[OFR2] β-cobalt aluminide: bulk modulus = 198 GPa [experiment: bulk modulus 162 GPa (CsCl type)]
[HSE06] manganese tetraboride (P2_1/c, monoclinic): bulk modulus = 289 GPa [experiment: bulk modulus 254 GPa (monoclinic, Peierls-distorted, synchrotron powder X-ray diffraction in diamond anvil cell)]
[rev-vdW-DF2] chalcopyrite copper gallium sulfide (I-42d, tetragonal): bulk modulus = 79 GPa [experiment: bulk modulus 96 GPa]
[BLYP] cobalt fluoride (P4_2/mnm, tetragonal): bulk modulus = 96 GPa [experiment: bulk modulus 104 GPa (at room temperature, by x-ray diffraction under pressure)]
[r2SCAN] zircon-type holmium orthovanadate: bulk modulus = 148 GPa [experiment: bulk modulus 143 GPa (powder, high-pressure X-ray diffraction in argon)]
[SCAN, Reuss's bound, as under hydrostatic pressure] α-beryllium hydride: bulk modulus = 26 GPa
[r2SCAN] chalcopyrite ZnSiP2 (I-42d): bulk modulus = 94 GPa [experiment: bulk modulus 97.5 GPa (powder)]
[revPBE] face-centered cubic platinum: bulk modulus = 236 GPa [experiment: bulk modulus 280 GPa]
[RPBE, Reuss's bound, as under hydrostatic pressure] triclinic copper tungstate (remark: it relaxed far from the starting structure): bulk modulus = 14 GPa [experiment: bulk modulus 139 GPa (triclinic cuproscheelite, high-pressure powder x-ray diffraction)]
[PBEsol] geikielite (magnesium titanate): bulk modulus = 172 GPa [experiment: bulk modulus 161 GPa (single crystal, high-pressure single-crystal X-ray diffraction)]
[PBE0] brownmillerite-type Sr2Co2O5 (Ima2, orthorhombic): bulk modulus = 105 GPa
[MS2] zinc-blende CdTe (F-43m): bulk modulus = 40 GPa [experiment: bulk modulus 42.1 GPa]
[HSE06+D3] wolframite InTaO4 (P2/c): bulk modulus = 199 GPa [experiment: bulk modulus 179 GPa (wolframite)]
[LDA, Reuss's bound, as under hydrostatic pressure] BaZnF4 (Cmc21): bulk modulus = 61 GPa
[BLYP] goslarite (ZnSO4·7H2O): bulk modulus = 22 GPa
[vdW-DF3-opt2] bertrandite (Be4Si2O7(OH)2): bulk modulus = 72 GPa [experiment: bulk modulus 72 GPa (bertrandite, high-pressure X-ray diffraction)]
[r²SCANh] NaCl-type lanthanum monosulfide: bulk modulus = 87 GPa [experiment: bulk modulus 83 GPa (fcc)]
[vdW-DF-cx] rock salt europium telluride (Fm-3m, cubic): bulk modulus = 39 GPa [experiment: bulk modulus 40 GPa (high-pressure compression)]
[MS2] β-magnesium silicide: bulk modulus = 60 GPa [experiment: bulk modulus 55 GPa]
[vdW-DF3-opt2, Reuss's bound, as under hydrostatic pressure] orthorhombic antimony sulfide: bulk modulus = 30 GPa [experiment: bulk modulus 27.2 GPa (300 K, synchrotron powder XRD)]
[LDA] Bi12TiO20 (I23): bulk modulus = 69 GPa
[PBE0] half-Heusler hafnium nickel tin: bulk modulus = 140 GPa
[r²SCAN+D4] titanite-type CaSi2O5 (C2/c, monoclinic): bulk modulus = 184 GPa [experiment: bulk modulus 178.2 GPa (titanite A2/a, isothermal, A2/a phase stable above about 0.2 GPa, K' fixed at 4, high-pressure X-ray diffraction)]
[r²SCANh] CaPtO3 (Cmcm): bulk modulus = 176 GPa
[PBEsol] rock salt potassium bromide: bulk modulus = 15 GPa [experiment: bulk modulus 14.8 GPa (rocksalt, 293 K)]
[r²SCANh, Reuss's bound, as under hydrostatic pressure] B1 Fe1 O4 Pb1 (Pnma, orthorhombic): bulk modulus = 62 GPa
[r²SCAN+D4] β-HfB2O5: bulk modulus = 245 GPa [experiment: bulk modulus 223 GPa (single crystal, synchrotron single-crystal X-ray diffraction in a diamond anvil cell)]
[rev-vdW-DF2] spinel germanium nitride: bulk modulus = 219 GPa [experiment: bulk modulus 254 GPa (room-temperature compression curve)]
[PBE] B2 ruthenium aluminide: bulk modulus = 205 GPa [experiment: bulk modulus 208 GPa (polycrystal, experimental column of Table 8)]
[RPBE] wolframite-type magnesium tungstate (P2/c, monoclinic): bulk modulus = 117 GPa [experiment: bulk modulus 160 GPa (wolframite, powder, high-pressure x-ray diffraction)]
[r²SCANh] hexagonal close-packed lutetium: bulk modulus = 50 GPa [experiment: bulk modulus 47.6 GPa (hcp, 300 K)]
[MS2] cesium silver bismuth bromide (Fm-3m, cubic): bulk modulus = 24 GPa [experiment: bulk modulus 27.3 GPa]